Simulation summary

## IrCuAl₂ in Cmme, No. 67
DFT-PBE results
a: 5.111 angstrom
b: 8.124 angstrom
c: 5.251 angstrom
calculated density: 9.435 g/cc
average distance from each atom to its closest neighbor: 2.563 angstrom
shortest interatomic contact: 2.556 angstrom
experiment: a = 5.065 Å (X-ray powder diffraction, on the paper's own axes)

## BaCl₂ (barium dichloride), (001)-oriented film, with a thickness of about 9 Å
DFT-PBEsol results
a: 4.686 angstrom
b: 7.781 angstrom
average distance from each atom to its closest neighbor: 3.025 angstrom
distance between the outermost atomic planes: 7.940 angstrom

## Ti₂Ni₂In in P4₂/mnm, No. 136
DFT-PBEsol results
a: 6.843 angstrom
c: 6.175 angstrom
calculated density: 7.533 g/cc
average distance from each atom to its closest neighbor: 2.529 angstrom
shortest interatomic contact: 2.450 angstrom
experiment: a = 6.943, c = 6.232 Å (powder, X-ray diffraction)

## TiSnS3Se in P3m1, Te substituting for Se, 1 in 4
PBE+D3(BJ) results
a: 3.567 angstrom
c: 11.86 angstrom
avg. dopant–NN distance (3 neighbors): 2.801 angstrom
relative change in mean atomic volume: 1.884 %

## Cs2PtI6 in Fm-3m, Ga substituting for Pt, 1 in 4
DFT-PBEsol results
a: 11.26 angstrom
avg. dopant–NN distance (6 neighbors): 2.787 angstrom
relative change in mean atomic volume: -0.793 %

## Ga₂AlSb₃ in P3m1, No. 156
DFT-PBE results
a: 4.400 angstrom
c: 10.77 angstrom

## Al₂BPAs₂ in I4̄m2, No. 119
DFT-PBE results
a: 3.753 angstrom
c: 16.50 angstrom
calculated density: 3.510 g/cc
average distance from each atom to its closest neighbor: 2.277 angstrom
average nearest-neighbor distance around Al (CN = 4): 2.396 angstrom

## A15 Mo3Si in Pm-3n
DFT (LDA) results
a: 4.843 angstrom
experiment: a = 4.89 Å

## wollastonite (CaSiO3) in P-1, Ga substituting for Si (site 2 of 3), 1 in 6
DFT-PBEsol results
a: 7.143 angstrom
b: 7.389 angstrom
c: 7.982 angstrom
avg. dopant–NN distance (4 neighbors): 1.820 angstrom
relative change in mean atomic volume: 2.521 %

## Mg₅Al₃ in Amm2, No. 38, zinc incorporated on the aluminum sublattice (site 2 of 3), 1-in-24 replacement
DFT-PBE results
a: 5.015 angstrom
b: 6.102 angstrom
c: 10.52 angstrom
avg. dopant–NN distance (12 neighbors): 3.042 angstrom
relative change in mean atomic volume: -0.132 %

## BAl₂P₂As in Imm2, No. 44
DFT-r2SCAN results
a: 3.680 angstrom
b: 11.07 angstrom
c: 5.318 angstrom
calculated density: 3.090 g/cc
average distance from each atom to its closest neighbor: 2.137 angstrom
shortest interatomic contact: 1.982 angstrom

## Sr₂CuO₃ (distrontium copper trioxide) in Immm, No. 71
DFT-PBEsol results
a: 3.484 angstrom
b: 3.915 angstrom
c: 12.48 angstrom
calculated density: 5.594 g/cc
average distance from each atom to its closest neighbor: 2.117 angstrom
shortest interatomic contact: 1.931 angstrom
experiment: a = 3.503, b = 3.916, c = 12.716 Å (diffraction, on the paper's own axes)

## Al₅P₃As₂ in R3m, No. 160
DFT-PBE results
a: 3.957 angstrom
c: 48.44 angstrom

## BaSrTiSnO₆ in F4̄3m, No. 216
DFT-PBEsol results
a: 8.042 angstrom

## monoclinic gallium sesquioxide
DFT (LDA) results
a: 12.15 angstrom
b: 3.023 angstrom
c: 5.764 angstrom
calculated density: 6.053 g/cc
average distance from each atom to its closest neighbor: 1.851 angstrom
lattice angle β of the conventional cell: 103.8 degrees
experiment: a = 4.982, c = 13.433 Å (298 K, on the paper's own axes), density = 5.94 g/cm³ (β)

## AuInSn in C2/m
DFT-PBE results
a: 13.81 angstrom
b: 3.713 angstrom
c: 6.493 angstrom
calculated density: 9.599 g/cc
average distance from each atom to its closest neighbor: 2.887 angstrom
lattice angle β of the conventional cell: 116.6 degrees

## CuGaSe2 in P3m1, Sn substituting for Ga, 1 in 9
DFT-PBEsol results
a: 3.954 angstrom
c: 6.480 angstrom
avg. dopant–NN distance (4 neighbors): 2.895 angstrom
relative change in mean atomic volume: 0.895 %

## C15 ZrZn2 in Fd-3m, Nb substituting for Zr, 1 in 8
DFT-r2SCAN results
a: 7.313 angstrom
avg. dopant–NN distance (16 neighbors): 3.033 angstrom
relative change in mean atomic volume: -1.320 %

## Ba₂SrCdGe₄Si in Cm, No. 8
DFT-PBEsol results
a: 12.46 angstrom
b: 4.364 angstrom
c: 9.046 angstrom

## HfZr3CN3 in R3m
DFT-PBEsol results
a: 3.232 angstrom
c: 31.68 angstrom

## SnGe₃Si₂N₈ in Pm, No. 6
DFT-PBEsol results
a: 7.973 angstrom
b: 3.074 angstrom
c: 8.077 angstrom

## TiVO₃ in R3c, No. 161, lead incorporated on the vanadium sublattice, 12.5% Pb doping
DFT-r2SCAN results
remark: not the ground state
a: 5.160 angstrom
c: 13.95 angstrom
avg. dopant–NN distance (6 neighbors): 2.426 angstrom
relative change in mean atomic volume: 3.213 %

## WMoB4 in R3m
DFT (LDA) results
a: 2.981 angstrom
c: 20.76 angstrom

## monoclinic tungsten diphosphide, selenium incorporated on the phosphorus sublattice (8-fold site), 1-in-24 replacement
DFT-r2SCAN results
a: 8.505 angstrom
b: 3.208 angstrom
c: 7.490 angstrom
avg. dopant–NN distance (8 neighbors): 2.702 angstrom
relative change in mean atomic volume: 0.950 %

## GeSi₃ in P3m1, No. 156, magnesium incorporated on the silicon sublattice (next to 1 Ge and 3 Si), 1-in-27 replacement
DFT-r2SCAN results
a: 3.877 angstrom
c: 6.460 angstrom
avg. dopant–NN distance (4 neighbors): 2.577 angstrom
relative change in mean atomic volume: 1.419 %

## K₂MnTe₂ in C2/c, No. 15, silver incorporated on the manganese sublattice, 1-in-6 replacement
DFT-PBE results
a: 10.25 angstrom
b: 14.32 angstrom
c: 7.012 angstrom
avg. dopant–NN distance (4 neighbors): 2.873 angstrom
relative change in mean atomic volume: -0.329 %

## Tl₃ClBr₂ in P6̄m2, No. 187, lead incorporated on the thallium sublattice (next to 6 Br), at a (0001) biaxial strain of -2.4% (ordered structure's axes), site fraction 1/12
DFT-PBE results
a: 4.476 angstrom
c: 12.49 angstrom
avg. dopant–NN distance (6 neighbors): 3.186 angstrom
relative change in mean atomic volume: -0.211 %

## Au in Fm-3m
DFT-r2SCAN results
a: 4.123 angstrom
calculated density: 18.67 g/cc
average distance from each atom to its closest neighbor: 2.915 angstrom
average nearest-neighbor distance around Au (CN = 12): 2.915 angstrom
experiment: a = 4.07 Å (face-centered cubic, 293 K, printed as angstrom, possibly old kX scale), density = 19.3 g/cm³ (pure)

## Ru₃Ga₄ in C2/m, No. 12
DFT-PBEsol results
a: 11.64 angstrom
b: 4.067 angstrom
c: 5.098 angstrom
calculated density: 8.540 g/cc
average distance from each atom to its closest neighbor: 2.514 angstrom
lattice angle β of the conventional cell: 110.3 degrees

## SnSb2Se2Te2 in R3m, As substituting for Te (site 2 of 2), 1 in 8
rev-vdW-DF2 results
a: 4.187 angstrom
c: 40.54 angstrom
avg. dopant–NN distance (3 neighbors): 2.797 angstrom
relative change in mean atomic volume: -2.317 %

## Fe (elemental iron) in I4/mmm, No. 139, substitutional nickel dopant, 6.25% Ni-doped, under +3% (001) epitaxial strain
DFT-PBE results
a: 2.914 angstrom
c: 2.777 angstrom
avg. dopant–NN distance (14 neighbors): 2.654 angstrom
relative change in mean atomic volume: 1.017 %

## Ti3Co4Al5 in Pm, Mg substituting for Ti (site 3 of 3), 1 in 6
DFT-PBEsol results
a: 5.454 angstrom
b: 3.597 angstrom
c: 8.586 angstrom
avg. dopant–NN distance (12 neighbors): 2.711 angstrom
relative change in mean atomic volume: 0.713 %